DFT results

| Formula | Space group | Theory | Remark | Formation enthalpy [eV atom⁻¹] | experimental value |
|---|---|---|---|---|---|
| orthorhombic nickel germanide | Pnma | PBEsol | - | -0.37 | - |
| ordered Hf₀.₅Ti₀.₅O₂ | R-3m | r2SCAN | doubtful: it includes the strain energy of another functional's geometry | -3.43 | HfTiO4 (orthorhombic alpha-PbO2 type, disordered, Pbcn): formation enthalpy = -2034 kJ/mol (powder, 298 K, oxide-melt solution calorimetry with tabulated oxide enthalpies) |
| Zn₂TiSnO₆ | R3 | SevenNet-0 (machine-learned potential) | - | -1.96 | - |
| NaCaMnF₆ | C2/c | PBE+U | - | -3.33 | - |
| GaAl₂Sb₃ | Imm2 | PBE | doubtful: it includes the strain energy of another functional's geometry | -0.17 | - |
| ordered Ba₀.₅Sr₀.₅TiO₃ | Amm2 | SevenNet-l3i5 (machine-learned potential) | - | -3.12 | - |
| Zr2PtNiSi4 | Pm | PET-OMat-S (machine-learned potential) | - | -0.66 | - |
| HgZrN₂ | R-3m | vdW-DF-cx | - | -0.48 | - |
| Mo2TiSe6 | P-3m1 | rev-vdW-DF2 | - | -0.67 | - |
| Ba₂AuGaF₈ | P4mm | PET-MAD-S 1.6 (machine-learned potential) | doubtful: it includes the strain energy of another functional's geometry | -2.89 | - |
| Zn4SSeTe2 | Pm | revPBE+D3(BJ) | - | -0.49 | - |
| TmCo₄C₄ | P4₂/n | PBE | - | 0.08 | - |
| Sc₃YAl₂N₆ | Cm | MACE-MPA-0 (machine-learned potential) | - | -1.54 | - |
| silicon diselenide (SiSe₂) | P4₂/mnm | r2SCAN | - | -0.10 | SiSe2 (Ibam): formation enthalpy = -180 kJ/mol (298 K, thermochemical tables) |
| In2AlN2Sb | I-4m2 | PET-MAD-S 1.6 (machine-learned potential) | - | -0.34 | - |
| V₂HfCN₂ | P3m1 | PBE | - | -0.98 | - |
| HgZn5STe5 | P3m1 | PBEsol | - | -0.37 | - |
| TaWO₄ | Cmmm | PBE | - | -2.17 | - |
| Ni2Zn2SbAs | P4mm | PBE | doubtful: it includes the strain energy of another functional's geometry | -0.09 | - |
| ScY₂AlO₆ | R3 | PBEsol | - | -3.42 | - |
| ordered Hf₀.₂₅Zr₀.₅Ti₀.₂₅O₂ | Amm2 | PBE | - | -3.23 | - |
| CaZrC4 | P-1 | PBE | - | -0.05 | - |
| Sb₃Se₂ | P-42₁m | PBEsol | - | 0.06 | - |
| cubic bismuth pyrostannate | - | PBE | doubtful: it includes the strain energy of another functional's geometry | -1.25 | - |